Calculated properties

Hf3SSe5 (space group Cm) was studied in PBE+D3(BJ), where its average layer-to-layer distance equals 6.050 angstrom.
An isolated sheet of monoclinic V2MoO8 (space group Cm) (layer number N = 1) was studied in rVV10 (remark: doubtful), where its EA equals 7.25 eV.
rhombohedral VGe2Sb (space group R3m) was studied in GGA-PBEsol, where its enthalpy of formation equals 0.17 eV/atom.
The (010) surface of InSb3Se2Te4 (space group Cm) (8.4 Å film) was studied in GGA-PBE, where its ionization energy equals 5.19 eV.
orthorhombic TiTaSi4(110) surface (space group F222) (thickness t = 4.1 Å) was studied in r²SCAN, where its WF equals 4.04 eV.
Within PBE+D3(BJ), an isolated sheet of Janus PtSSe (5-layer) is found to have a WF of 4.38 eV.
orthorhombic Tl3NbS2Se2 (space group Fmm2) was studied in GGA-PBE, where its V/N equals 31.2 Å³ per atom.
Within WC, rhombohedral MgHgSi2S6 (space group R3) is found to have a hole conductivity effective mass (directional harmonic mean) of 0.629 m0.
The Hf(Zr)⁰ defect in rhombohedral HfZrC2 (space group R-3m) (supercell of 28 atoms) was studied in GGA-PBEsol, where its density of states N(E) averaged over approximately EF ± 0.4 eV equals 0.141 states/eV per atom.
triclinic In3Al6CN8 (space group P1) (closely spaced dopants) was studied in r²SCAN, where its calculated widest DOS gap near the Fermi level EF equals 1.347 eV and its calculated highest occupied to lowest unoccupied eigenvalue gap equals 1.347 eV.
The (11-20) surface of Ge3Si2C (space group P3m1) (7.4 Å film) was studied in PBE+D3(BJ) (remark: doubtful: it includes the strain energy of another functional's geometry), where its surface energy σ equals 1.08 J/m2.
Within SevenNet-l3i5+D3(BJ) (machine-learned potential), monoclinic Ga3SeS2 (space group C2/m) is found to have a bulk modulus of 38 GPa.
Experimentally, Fe3Ge (Pm-3m) has an ordered moment of 2.2 μB (for Fe, by magnetisation measurements). Fe3Ge (space group Pm-3m) was studied in GGA-PBEsol, where its density of states N(E) averaged over approximately EF ± 0.2 eV equals 0.750 states/eV per atom, its Fermi-surface average of vF equals 2.438 10⁵ m/s, its spin polarization P close to the Fermi level equals -62.51 % and its largest local magnetic moment (spin contribution) equals 2.099 μ_B.
Within PBE+D3(BJ), triclinic TeSe5 (space group P1) is found to have an avg. distance from Se to its 2 NNs of 2.498 angstrom.
Within GGA-PBE, L12 LaPd3(111) surface (thickness t = 12.2 Å) is found to have a nearest-neighbor distance averaged over all atoms of 2.927 angstrom, a vertical distance between the film's topmost and bottommost nuclei of 10.02 angstrom and a minimum interatomic distance of 2.894 angstrom.
The (11-20) surface of B2CS (space group R3m) (7.2 Å film) was studied in GGA-PBEsol, where its ionization energy equals 4.77 eV.